Computed values

ZnAlON (space group Pmc21) was studied in r²SCAN, where its refractive indices for light polarised (along a) equals 1.999, its refractive indices for light polarised (along b) equals 2.052 and its refractive indices for light polarised (along c) equals 2.074.
Within r²SCAN, tetragonal GaTiTaO6 (space group #102) is found to have a refractive indices for light polarised (across c) of 2.290 and a refractive indices for light polarised (along c) of 2.439.
hexagonal zirconium(IV) selenide (space group #186) was studied in r²SCAN, where its refractive indices for light polarised (across c) equals 3.524 and its refractive indices for light polarised (along c) equals 2.400.
Within r²SCAN, orthorhombic BaCaMgSbAs (space group #36) is found to have a refractive indices for light polarised (along a) of 2.938, a refractive indices for light polarised (along b) of 2.944 and a refractive indices for light polarised (along c) of 2.874.
Rb2Ga2P2S9 (space group Pmn21) was studied in r2SCAN and r2SCAN+rVV10, where its refractive indices for light polarised (along a) equals 1.994, its refractive indices for light polarised (along b) equals 1.957 and its refractive indices for light polarised (along c) equals 1.985.
triclinic BaAg2SnSe3S (space group #1) was studied in r²SCAN, where its refractive indices for light polarised (at θ = 89° from z and φ = −128° from x) equals 2.471, its refractive indices for light polarised (at θ = 49° from z and φ = −37° from x) equals 2.649 and its refractive indices for light polarised (at θ = 41° from z and φ = 141° from x) equals 2.757.
monoclinic CaHfSi2O7 (space group #5) was studied in r²SCAN, where its refractive indices for light polarised (at θ = 19° from z and φ = 180° from x) equals 1.735, its refractive indices for light polarised (along b) equals 1.771 and its refractive indices for light polarised (at θ = 71° from z and φ = 0° from x) equals 1.781.
Within r²SCAN, CsAlF4 (space group P-62m) is found to have a refractive indices for light polarised (across c) of 1.435 and a refractive indices for light polarised (along c) of 1.458.
monoclinic SrAg2SiSe2S2 (space group #5) was studied in r²SCAN, where its refractive indices for light polarised (at θ = 60° from z and φ = 0° from x) equals 2.343, its refractive indices for light polarised (at θ = 30° from z and φ = 180° from x) equals 2.510 and its refractive indices for light polarised (along b) equals 2.589.
WSe2 (space group P-6m2) was studied in r2SCAN and r2SCAN+rVV10, where its refractive indices for light polarised (across c) equals 3.790 and its refractive indices for light polarised (along c) equals 2.469. In the lab, WSe2 (P63/mmc) shows a refractive index of 3.99 (at 1550 nm, in the basal plane, spectroscopic ellipsometry) and a refractive index of 4.5 (at 589 nm, only one index listed).
hexagonal Ba3ZnTiWO9 (space group #186) was studied in r²SCAN, where its refractive indices for light polarised (across c) equals 2.080 and its refractive indices for light polarised (along c) equals 2.105.
Mg2AuInSe4 (space group I-42m) was studied in r²SCAN, where its refractive indices for light polarised (across c) equals 2.616 and its refractive indices for light polarised (along c) equals 2.491.
tetragonal LiSiBO4 (space group #82) was studied in r²SCAN, where its refractive indices for light polarised (across c) equals 1.612 and its refractive indices for light polarised (along c) equals 1.622.
Within r²SCAN, RbVO2(SO4) (space group P212121) is found to have a refractive indices for light polarised (along a) of 1.870, a refractive indices for light polarised (along b) of 1.694 and a refractive indices for light polarised (along c) of 1.719.
monoclinic CdZnTeSe (space group #9) was studied in r²SCAN, where its refractive indices for light polarised (at θ = 38° from z and φ = 180° from x) equals 2.658, its refractive indices for light polarised (along b) equals 2.684 and its refractive indices for light polarised (at θ = 52° from z and φ = 0° from x) equals 2.693.
Within r²SCAN, Hf3GeO8 (space group I-42m) is found to have a refractive indices for light polarised (across c) of 2.152 and a refractive indices for light polarised (along c) of 2.074.
Within r2SCAN and r2SCAN+rVV10, orthorhombic silicon monophosphide (space group #36) is found to have a refractive indices for light polarised (along a) of 3.113, a refractive indices for light polarised (along b) of 3.001 and a refractive indices for light polarised (along c) of 2.577.
Within r²SCAN, CsTaB2O6 (space group Pmn21) is found to have a refractive indices for light polarised (along a) of 1.778, a refractive indices for light polarised (along b) of 1.797 and a refractive indices for light polarised (along c) of 1.800.
orthorhombic strontium dialuminate (space group #31) was studied in r²SCAN, where its refractive indices for light polarised (along a) equals 1.628, its refractive indices for light polarised (along b) equals 1.637 and its refractive indices for light polarised (along c) equals 1.638. When SrAl4O7 (C2/c) is measured, the refractive index is 1.623 (at 589 nm, middle principal value) and the refractive index is 1.614 (at 589 nm, least principal value).
Within r²SCAN, MgZnTe2 (space group Pmn21) is found to have a refractive indices for light polarised (along a) of 2.515, a refractive indices for light polarised (along b) of 2.481 and a refractive indices for light polarised (along c) of 2.492.
Within r²SCAN, Ag2Ga2TeS3 (space group C2) is found to have a refractive indices for light polarised (at θ = 85° from z and φ = 180° from x) of 2.618, a refractive indices for light polarised (along b) of 2.655 and a refractive indices for light polarised (at θ = 5° from z and φ = 0° from x) of 2.716.
rhombohedral ZnInPS (space group #160) was studied in r²SCAN, where its refractive indices for light polarised (across c) equals 2.721 and its refractive indices for light polarised (along c) equals 2.665.
trigonal Mg2TeS (space group #156) was studied in r2SCAN and r2SCAN+rVV10, where its refractive indices for light polarised (across c) equals 2.116 and its refractive indices for light polarised (along c) equals 2.132.
Within r²SCAN, tetragonal rubidium tetraperoxoniobate (space group #121) is found to have a refractive indices for light polarised (across c) of 1.634 and a refractive indices for light polarised (along c) of 1.633.